DFT-PBE predicts that Sc4InAl2N7 [R3m] (-0.75% uniaxial strain along [1-100]) has a total energy per atom referenced to zero strain of 0.664 meV/atom and a uniaxial stress (tension positive) of -2.485 GPa. Stillinger-Weber (force field) gives Cd6S2SeTe3 [Cm] (-2% biaxial strain in the (001) plane) a total energy per atom referenced to zero strain of 6.656 meV/atom and a direction-averaged in-plane stress σ_ip (positive for tension) of -1.837 GPa. DFT (r2SCAN) gives Ga₂LuAlO₆ [R3] a theoretical E_gap of 4.35 eV. DFT-PBE predicts that Na₂LiClBr₂ [P3m1] (-1% (0001) biaxial strain) has an ε_zz (z normal to the (0001) plane) of 0.695 %. rev-vdW-DF2 predicts that TaWSe2Te2 [P-6m2] has an atomic volume of 23.6 Å3/atom. DFT-PBE predicts that KBBF (KBe2BO3F2) [R32] (-2.25% biaxial strain in the (0001) plane, other dimensions held) (remark: without LO-TO splitting) has a highest-frequency Γ mode without LO–TO splitting of 1333 cm⁻¹. DFT-PBE predicts that NaGa₃Al [P6/mmm] has a heat of formation of -0.02 eV/atom. DFT-PBEsol predicts that Ba2YNbO6 [Fm-3m] has a theoretical minimum direct band gap of 2.951 eV. In the lab, Ba2YNbO6 (Fm-3m) shows a band gap of 3.8 eV (powder, diffuse reflectance).